Compound; Space group; System; experiment; Method; Remark; Result
FeCaOS; P21, no. 4; -; -; LDA; -; maximum site-projected spin moment 3.373 μB
MnScAgCl6; P312, no. 149; -; -; PBEsol+SOC; -; "maximum site-projected spin moment 4.419 μB; magnitude of the largest atomic orbital magnetic moment 0.003 μB"
SnMnSr2O6; I4/m, no. 87; (001) plane strained biaxially by -2.4%; -; DD-r2SCANH; -; maximum site-projected spin moment 2.853 μB
VClBr3; Pmn21, no. 31; under 2 GPa pressure; -; r2SCAN+rVV10; -; maximum site-projected spin moment 0.976 μB
CsOsF6 (cesium hexafluoroosmate(V)); R-3, no. 148; uniaxially strained by -3% along [1-100]; -; GGA-PBEsol; -; maximum site-projected spin moment 1.587 μB
NiSnO3 (nickel stannate); R3c, no. 161; -; -; HLE16; not the ground state; maximum site-projected spin moment 1.486 μB
WNiF6; R-3, no. 148; -; -; r2SCAN+rVV10; -; maximum site-projected spin moment 1.680 μB
Ni4SrO8; R-3m, no. 166; -; -; HSE; -; maximum site-projected spin moment 1.729 μB
MoCs2F5; P4/mmm, no. 123; (001) plane strained biaxially by -1.5%; -; HLE17; not the ground state; maximum site-projected spin moment 2.661 μB
RuNO2F6; Cmmm, no. 65; under 6 GPa pressure; -; optPBE-vdW; -; maximum site-projected spin moment 2.061 μB
ordered CsVBr2.5Cl0.5; Amm2, no. 38; -; -; r2SCAN+rVV10; not the ground state; maximum site-projected spin moment 2.612 μB
FeNaO6Cl; P312, no. 149; -; -; PBE0; -; maximum site-projected spin moment 1.808 μB
MnNaSb; P4/nmm, no. 129; uniaxially strained by -0.5% along [100]; unstrained MnNaSb (P4/nmm): ordered moment = 4.08 μB (for Mn, at 24 K, by neutron diffraction); LDA; -; maximum site-projected spin moment 4.490 μB
hexagonal gadolinium oxide; P-3m1, no. 164; -; -; PBEsol+SOC; -; "maximum site-projected spin moment 6.736 μB; magnitude of the largest atomic orbital magnetic moment 0.016 μB"
CuSrF4; I4/mcm, no. 140; -; -; HSEsol; -; maximum site-projected spin moment 0.817 μB
VTe2 (vanadium ditelluride); P-3m1, no. 164; strained +1.2% in shear between [1-100] and [0001]; -; HISS; -; maximum site-projected spin moment 2.043 μB
Co2Si (dicobalt silicide); Fm-3m, no. 225; -; -; LDA; doubtful; maximum site-projected spin moment 0.000 μB
Mg2Mn2S3Se; R3m; -; -; HSE; not the ground state; maximum site-projected spin moment 4.520 μB
AgCr4NiS8; F-43m; on the lattice of AgCr4NiSe8; -; GGA-PBEsol; doubtful; maximum site-projected spin moment 2.744 μB
MnCd2I5Cl; Cm, no. 8; -; -; HSE; -; maximum site-projected spin moment 4.585 μB
C2CuN2S2; P21/c, no. 14; -; C2CuN2S2 (triclinic chain structure, P-1): ordered moment = 0.3 μB (for Cu, 1.4 K, powder neutron diffraction); HSE06+D3(BJ); -; maximum site-projected spin moment 0.611 μB
FeC2N2S2; C2/m; +1.5% uniaxial strain along [100], other dimensions held; unstrained FeC2N2S2 (C2/m): ordered moment = 4.95 μB (for Fe, 10 K, neutron powder diffraction); HISS; not the ground state; maximum site-projected spin moment 3.507 μB
K2FeGeTe4; I-42m; +1% uniaxial strain along [001]; -; HSE; -; "maximum site-projected spin moment 3.588 μB; E_strained − E_unstrained 0.093 meV atom⁻¹; axial stress under uniaxial loading (tensile positive) 0.639 GPa"
WTiS2Te2; P-6m2, no. 187; ε = +2% along [11-20], all other strain components zero; -; r2SCAN+rVV10; -; "maximum site-projected spin moment 0.098 μB; E_strained − E_unstrained 4.019 meV atom⁻¹; axial stress under uniaxial loading (tensile positive) 2.838 GPa"